Computed values

We ran DFT-LDA on rock-salt tin(II) selenide and found that its formation energy from the elements is -0.44 eV per atom. In the lab, SnSe (Pnma) shows a formation enthalpy of -0.46 eV/atom (298.15 K).

When orthorhombic Ag1 Cu1 O1 (Cmme, #67) (-1% uniaxial deformation along [001]) is calculated with HSE (remark: doubtful: the step to a band edge, which was taken from another method's bands, may not hold here), the calculated minimum direct band gap is 1.617 eV.

When CsLaTe2 (R-3m) is calculated with GGA-PBEsol, the hole conductivity effective mass (directional harmonic mean) is 0.463 m_0, the VRH shear modulus G is 14.38 GPa, the Hill-averaged Young's modulus is 36.54 GPa, the C11 is 45.84 GPa and the C12 is 13.93 GPa.

When trigonal ordered Mg0.5Zn0.5O (P3m1, #156) (P3m1 site ordering, fraction of unlike pairs = 17%) is calculated with SevenNet-l3i5+D3(BJ) (machine-learned potential), the formation energy from the elements is -2.08 eV per atom.

When tetragonal Hf1 O6 Ru1 Sr2 (I4/m, #87) (biaxially strained by +2% in the (100) plane, cell otherwise fixed) is calculated with GGA-PBE, the magnetic moment is 0.20 μB/atom.

We ran CHGNet 0.3.0+D3(BJ) (machine-learned potential) on rhombohedral Al2 Bi1 La1 O6 (R32, #155) (-3% (0001) biaxial strain) and found that its volume per atom is 10.5 A^3/atom.

We ran HSE06@PBE on tetragonal Ba2 Ca1 Cl6 (I4/mmm, #139) and found that its calculated minimum direct band gap is 5.996 eV.

When orthorhombic ordered GaP0.5As0.5 (Pmn2_1, #31) (biaxially strained by +2% in the (001) plane, cell otherwise fixed) is calculated with PBEsol+D3, the calculated minimum direct band gap is 0.747 eV. Measurements on GaP0.5As0.5 (alloy, F-43m) find a smallest direct gap of 2.04 eV (polycrystal, 1e+17 carriers per cm³, 300 K, electroreflectance).

When orthorhombic Al1 As1 Ga1 P1 (Pmm2, #25) (-2.4% uniaxial deformation along [010]) is calculated with GGA-PBEsol, the hole conductivity effective mass (directional harmonic mean) is 0.212 m_0, the energy difference ΔE with respect to the unstrained lattice is 4.915 meV atom⁻¹ and the tension-positive uniaxial stress is -3.023 GPa.

We ran GGA-PBEsol on monoclinic Ge2 Hf1 Si2 Ti3 (Pm, #6) (3 GPa) and found that its cell parameter a is 5.065 angstrom, its lattice parameter b is 3.675 angstrom, its lattice constant c is 6.594 angstrom, its calculated density is 7.082 g cm⁻³, its mean NN distance is 2.518 angstrom and its shortest Si nearest-neighbour distance is 2.460 angstrom.

When monoclinic As4 F3 N3 (C2/m, #12) is calculated with GGA-PBEsol, the calculated density is 5.146 g cm⁻³, the mean NN distance is 2.035 angstrom, the lattice parameter b is 3.174 angstrom, the lattice constant c is 8.557 angstrom, the conventional unit cell angle β is 130.4 ° and the mean distance between the As site and its first-shell neighbors is 2.091 angstrom.

When monoclinic Br4 Ge1 Pb1 (C2/m, #12) (lattice fixed to that of PbGeCl4) is calculated with GGA-PBE, the mean NN distance is 2.888 angstrom and the mean distance between the Br site and its first-shell neighbors is 3.133 angstrom.

When hexagonal ordered Ta0.25Nb0.75N (P-6m2, #187) (biaxially strained by +1.5% in the (0001) plane, cell otherwise fixed) is calculated with PET-OMAD-S (machine-learned potential), the energy difference ΔE with respect to the unstrained lattice is 9.991 meV atom⁻¹ and the mean in-plane stress σ∥ (positive = tensile) is 9.655 GPa.

When 1T-platinum(IV) sulfide (lattice fixed to that of PtSe2) is calculated with DFT-LDA (remark: without LO-TO splitting), the highest optical phonon frequency at Γ is 304 cm^-1. Measurements on PtS2 (P-3m1) find a highest zone-centre phonon of 343 cm⁻¹ (film, Raman).

When rhombohedral sodium indate (R-3m, #166) (+1% uniaxial deformation along [11-20]) is calculated with GGA-PBEsol, the volume per atom is 12.5 A^3/atom.

We ran GGA-PBEsol on orthorhombic carbon dioxide (Ima2, #46) (-1% (010) biaxial strain) and found that its energy difference ΔE with respect to the unstrained lattice is 1.997 meV atom⁻¹ and its mean in-plane stress σ∥ (positive = tensile) is -3.199 GPa.

We ran GGA-PBEsol on orthorhombic Al2 Co1 Ni1 (Cmcm, #63) and found that its magnetic moment is 0.00 μB/atom.

When orthorhombic Ba2 Bi1 Nb1 O6 (Amm2, #38) is calculated with r²SCAN, the calculated band gap is 0.63 eV. As measured, Ba2 Bi1 Nb1 O6 (double perovskite, R-3) has a band gap of 2.8 eV (film, 300 K, UV-vis-NIR absorption).

We ran GGA-PBEsol on hexagonal Mg14 Na1 Nb1 (P-6m2, #187) and found that its average DOS within approximately ±0.4 eV of the Fermi level is 0.545 states/eV per atom.

When hexagonal Bi1 Ga1 Ni3 Y1 (P-6m2, #187) is calculated with GGA-PBEsol, the formation energy from the elements is -0.29 eV per atom.

When Hf2Ta (P3m1) is calculated with DFT-LDA, the formation energy from the elements is 0.13 eV per atom.

When CdTiO3 (R3c) is calculated with GGA-PBEsol, the formation energy from the elements is -2.31 eV per atom. As measured, CdTiO3 (phase not stated) has a formation enthalpy of -1231.8 kJ/mol (298 K).

When rhombohedral iron sesquisulfide (R-3c, #167) (+3% uniaxial deformation along [0001]) is calculated with r²SCAN, the volume per atom is 14.0 A^3/atom.

We ran DFT-LDA on orthorhombic Hf3 N8 Pb3 (Imm2, #44) (lattice fixed to that of Zr3Hf3N8) and found that its calculated minimum direct band gap is 0.377 eV.

When monoclinic Ge2 Si2 Ti3 Zr1 (Pm, #6) (-1.5% (001) biaxial strain) is calculated with GGA-PBEsol, the volume per atom is 15.6 A^3/atom.

We ran GGA-PBEsol on perovskite RbMnF3 (Pm-3m) (remark: doubtful) and found that its hole conductivity effective mass (directional harmonic mean) is 2.913 m_0.

We ran GGA-PBEsol on AuCu3-type ScIn3 (Pm-3m) (-1.5% biaxial strain in the (111) plane, other dimensions held) (remark: doubtful) and found that its average DOS within approximately ±0.2 eV of the Fermi level is 0.503 states/eV per atom and its average Fermi velocity is 5.717 10⁵ m/s.

When tetragonal As1 Mg2 P1 Sr1 (P4mm, #99) is calculated with WC, the hole conductivity effective mass (directional harmonic mean) is 0.598 m_0.

When HfTiSn2O8 (P3m1) (+0.5% uniaxial strain along [0001]) is calculated with GGA-PBE, the average strain perpendicular to the loading direction is -0.198 %.

When triclinic barium digermanate (P-1, #2) is calculated with DFT-LDA, the hole conductivity effective mass (directional harmonic mean) is 2.470 m_0.

When parkerite-type Pd3Bi2Se2 (+2% (010) biaxial strain) is calculated with GGA-PBE, the average DOS within approximately ±0.4 eV of the Fermi level is 0.338 states/eV per atom, the energy difference ΔE with respect to the unstrained lattice is 4.065 meV atom⁻¹ and the mean in-plane stress σ∥ (positive = tensile) is 1.414 GPa.

When trigonal Ga4 S1 Se2 Te1 (P3m1, #156) (P3m1 site ordering, fraction of unlike pairs = 0%) is calculated with DFT-LDA (remark: doubtful: it includes the strain energy of another functional's geometry), the formation energy from the elements is -0.51 eV per atom.